DFT results

Sr2PH (P3m1), (11-20) surface, 6.6 Å film by DFT-PBE -> ionization potential 3.16 eV
chalcopyrite CuInSe2(110) surface, 4.1 Å thick film by DFT (LDA) -> ionization potential 5.48 eV [expt.: CuInSe2 (I-42d): ionisation energy = 5.65 eV (single crystal, (011) face, photoelectron spectroscopy)]
thortveitite-type Cd2As2O7(110) surface, 16.4 Å thick film by DFT-PBE -> ionization potential 7.05 eV
ScInN2 (P3m1), (11-20) surface, 7.1 Å film by DFT-PBE -> ionization potential 4.59 eV